Simulation summary

SrMg2Bi2 (P-1), Sr-site Ca, substitution level 1/5
functional: r2SCAN meta-GGA
substitution energy: 0.5 eV

CoAuAgSn2(11-20) surface (P3m1), thickness t = 4.3 Å
functional: HSE06 hybrid DFT
net moment: 0.4 μB/atom

1T-TiSSe, isolated sheet, thickness of 3 layers
functional: r2SCAN meta-GGA
density of states within about 0.2 eV of the Fermi level: 0.190 states/eV per atom

Hf5In3 (P63/mcm), neutral In vacancy, 32-atom cell
functional: TM
density of states within about 0.4 eV of the Fermi level: 0.926 states/eV per atom

4H-AgI, isolated sheet, thickness of 2 layers
functional: r2SCAN+D3(BJ)
ionization energy: 5.9 eV

CeSiO4 (I41/amd)
functional: HSE06 hybrid DFT
calculated smallest direct gap: 3.378 eV

Fr2LiInCl6 (Fm-3m), neutral Li self-interstitial, 30-site supercell
functional: r2SCAN meta-GGA
largest shift of a host atom: 0.399 Å

ScHfPtPd (F-43m)
functional: optB86b-vdW
density of states within about 0.4 eV of the Fermi level: 0.854 states/eV per atom

Ba2Pt4Ga3Sb (C222), Pt-site Pd (site 1 of 3), substitution level 1/12
functional: r2SCAN+SOC
remark: doubtful: it includes the strain energy of another functional's geometry
substitution energy: 0.1 eV

CuAgB2S4 (I-4)
functional: r2SCAN meta-GGA
energy of formation: -0.4 eV/atom

CuPbAsS3 (Pmn21)
functional: r2SCAN meta-GGA
lattice constant a: 7.614 Å
lattice constant b: 8.148 Å
lattice constant c: 8.954 Å
measured: a = 7.634, b = 8.076, c = 8.737 Å (diffraction, on the paper's own axes)

Tl8S2TeSe (P-1)
functional: PET-MAD-S 1.6 (machine-learned potential)
bulk modulus: 17 GPa